{"compound": "MgCd₂Se₂S", "space_group": "Cmc2₁", "method": "HSE06", "calculated bandgap energy [eV]": 2.46}
{"compound": "Ca₃Zr₄V(AsO₄)₈", "space_group": "Fmm2", "method": "B3LYP", "calculated bandgap energy [eV]": 2.27}
{"compound": "FeW₂₃N₄₈", "space_group": "C222", "method": "HSE06", "calculated bandgap energy [eV]": 1.40}
{"compound": "KTl", "space_group": "P6₃/mmc", "method": "optB86b-vdW", "calculated bandgap energy [eV]": 0.00}
{"compound": "Zr₇TiMo₄O₁₆(PO₄)₈", "space_group": "P1", "method": "DD-r2SCANH with spin-orbit coupling", "calculated bandgap energy [eV]": 6.23}
{"compound": "Cu₂In₂Se₃S", "space_group": "C2", "method": "HSE06", "calculated bandgap energy [eV]": 0.88, "experimental value": "CuInS0.5Se1.5 (alloy, I-42d): band gap 1.0 eV (film, spray pyrolysis)"}
{"compound": "RbAuSnSe3", "space_group": "C2/m", "method": "HSE06", "calculated bandgap energy [eV]": 1.77}
{"compound": "Ca₂Zn₂As₃", "space_group": "C2/m", "method": "HSE06", "calculated bandgap energy [eV]": 0.81}
{"compound": "2H-tungsten(IV) selenide", "system": "start: r²SCAN", "method": "GW (G0W0@r2SCAN)", "calculated bandgap energy [eV]": 1.47, "experimental value": "band gap 1.3 eV (2H, time-resolved ARPES)"}
{"compound": "In₂HfO₅", "space_group": "Pnma", "method": "r2SCAN", "calculated bandgap energy [eV]": 2.20}
{"compound": "Ba2Bi2O5", "space_group": "P21/c", "method": "DD-r2SCANH with spin-orbit coupling", "calculated bandgap energy [eV]": 3.35}
{"compound": "tetragonal TlInSe2", "space_group": "I4/mcm", "method": "HSE06", "calculated bandgap energy [eV]": 1.24, "experimental value": "band gap 1.22 eV (single crystal, 300 K, indirect)"}
{"compound": "CsBa₂As₅", "space_group": "Cmc2₁", "method": "HSE06", "calculated bandgap energy [eV]": 1.03}
{"compound": "Ti16Sn3RuO40", "space_group": "P1", "method": "r2SCAN", "calculated bandgap energy [eV]": 0.86}
{"compound": "Nb5InC2", "space_group": "Immm", "method": "HSE06", "calculated bandgap energy [eV]": 0.00}
{"compound": "Mn₄Co₅Ga", "space_group": "P4/mmm", "method": "r2SCAN+rVV10", "calculated bandgap energy [eV]": 0.00}
{"compound": "Ca₂ZnN₂", "space_group": "I4/mmm", "method": "HSEsol", "calculated bandgap energy [eV]": 1.60, "experimental value": "band gap 1.6 eV (crystalline Ca2ZnN2, powder)"}
{"compound": "Pb₂CdTeO₆", "space_group": "P2₁/c", "method": "HSE06", "calculated bandgap energy [eV]": 3.21}
{"compound": "chalcostibite-type copper antimony diselenide", "method": "HSE06", "calculated bandgap energy [eV]": 1.21, "experimental value": "optical gap 1.05 eV (orthorhombic, single crystal, solvothermally grown)"}
{"compound": "Cu₂Hg₃S₄", "space_group": "C2/c", "method": "HSE06", "calculated bandgap energy [eV]": 0.78}
{"compound": "Ga₂Se₅", "space_group": "C2/m", "method": "rev-vdW-DF2", "calculated bandgap energy [eV]": 0.95}
{"compound": "Zn16RhSi15O48", "space_group": "P1", "method": "HSE06", "calculated bandgap energy [eV]": 2.37}
{"compound": "Ag₂Al₁₃", "space_group": "P3̄m1", "method": "r2SCAN", "calculated bandgap energy [eV]": 0.00}
{"compound": "Mg6TiO8", "space_group": "Fm-3m", "method": "DD-RSH-CAM", "calculated bandgap energy [eV]": 7.76}
{"compound": "Zn₂SnGeP₄", "space_group": "I4̄", "method": "DD-r2SCANH with spin-orbit coupling", "calculated bandgap energy [eV]": 1.84}
{"compound": "Lu₁₆HfZr₁₅O₅₆", "space_group": "Cm", "method": "HSE06", "calculated bandgap energy [eV]": 5.81}
{"compound": "Fe₃AlSi₂", "space_group": "P6/mmm", "method": "r2SCAN", "calculated bandgap energy [eV]": 0.00}
{"compound": "β-sodium vanadium trioxide", "method": "r2SCAN+rVV10", "calculated bandgap energy [eV]": 3.41, "experimental value": "NaVO3 (C2/c): band gap 3.1 eV (powder, 295 K, diffuse reflectance)"}
{"compound": "Rb₂PtAs₂", "space_group": "Cmcm", "method": "HSE06", "calculated bandgap energy [eV]": 1.18}
{"compound": "NaV₃O₇", "space_group": "Pmmn", "method": "HSE06", "calculated bandgap energy [eV]": 1.56}
{"compound": "Ta2AlC", "space_group": "P63/mmc", "method": "LDA", "calculated bandgap energy [eV]": 0.00, "experimental value": "band gap 0 eV (211 MAX phase, a metal, no gap)"}
{"compound": "Pd₈In₂S", "space_group": "P4/mmm", "method": "HSE06", "calculated bandgap energy [eV]": 0.00}